Benchmark for La4PdO7 (C2/m)

Volume. Calculations give 15.31 Å³/atom with PET-OMAD-S (machine-learned potential), 15.74 Å³/atom with DFT-PBE, 15.03 Å³/atom with DFT-PBEsol, 15.45 Å³/atom with MACE-MPA-0+D3(BJ) (machine-learned potential), 15.74 Å³/atom with SevenNet-0 (machine-learned potential), 15.28 Å³/atom with r²SCAN+rVV10, 15.44 Å³/atom with DFT-r2SCAN and 15.37 Å³/atom with DFT-HSE06. In the lab it is 15.51 Å³/atom (diffraction).